DFT results

- Ti3CN2 (space group C2/m): DFT-PBEsol volume per atom 9.5 Å³ per atom
- WTaGeSi3 (space group Cm): DFT-r2SCAN volume per atom 14.4 Å³ per atom
- Si4C3Ge (space group Amm2), +1% uniaxial strain parallel to [001]: PET-OMat-S (machine-learned potential) volume per atom 12.9 Å³ per atom
- 4H-Ag (space group P63/mmc), +1.2% biaxial strain in the (0001) plane: vdW-DF-cx volume per atom 17.3 Å³ per atom [expt.: unstrained Ag (P63/mmc): volume 18.04 Å³/atom (diffraction)]
- CsCuCl3 (cesium copper chloride) (space group C222_1), (001) plane strained biaxially by +1%: DFT-PBEsol volume per atom 26.1 Å³ per atom [expt.: unstrained CsCuCl3 (P6122): volume 26.94 Å³/atom (diffraction)]
- ordered Sn0.25Ge0.75 (space group P-4m2): GFN1-xTB (tight binding) volume per atom 26.1 Å³ per atom
- Ge2SiC (space group R3m): DFT (LDA) volume per atom 18.2 Å³ per atom
- HfSnO4 (hafnium tin oxide) (space group P2_12_12): DFT-r2SCAN volume per atom 12.0 Å³ per atom
- Pb2GeSiO8 (space group P3): DFT-PBEsol volume per atom 20.7 Å³ per atom
- NbMoN (space group P3m1): DFT (LDA) volume per atom 12.6 Å³ per atom
- simple cubic Sb, external pressure of 6 GPa: PET-OMAD-S (machine-learned potential) volume per atom 26.3 Å³ per atom [expt.: Sb (Pm-3m) at ambient pressure: volume 31.55 Å³/atom (diffraction)]
- TaVWC3 (tantalum vanadium tungsten carbide) (space group Imm2): MACE-MPA-0 (machine-learned potential) volume per atom 10.3 Å³ per atom